Simulation summary

HSE06 run on rock-salt PbSe (space group Fm-3m) finished: calculated maximum bandgap in the neighbourhood of the Fermi energy = 0.691 eV, calculated gap between the highest occupied and lowest unoccupied levels = 0.691 eV [experiment: band gap = 0.28 eV (cubic)]
PBEsol run on protactinium bromide PaBr₄ (space group I4₁/amd, tetragonal), neutral protactinium vacancy (V_{Pa}), simulation box of 30 atoms finished: calculated maximum bandgap in the neighbourhood of the Fermi energy = 1.250 eV, calculated gap between the highest occupied and lowest unoccupied levels = 0.000 eV
PBE+D3(BJ) run on orthorhombic SiS₂, phosphorus substituting for sulfur (P_{S}), 1 out of 24 finished: calculated maximum bandgap in the neighbourhood of the Fermi energy = 1.607 eV, calculated gap between the highest occupied and lowest unoccupied levels = 0.750 eV
r2SCAN+rVV10 run on cadmium mercury telluride Cd₄HgTe₅ (space group Cm, monoclinic), antimony substituting for cadmium (Sb_{Cd}) (site 4 of 4), 1 out of 12 (remark: doubtful: the moment doesn't fit the electron count, so bands are partly filled on this k-mesh) finished: calculated maximum bandgap in the neighbourhood of the Fermi energy = 0.598 eV, calculated gap between the highest occupied and lowest unoccupied levels = 0.000 eV [experiment: undoped Cd4HgTe5 (alloy, F-43m): band gap = 1.05 eV (300 K, optical transmission)]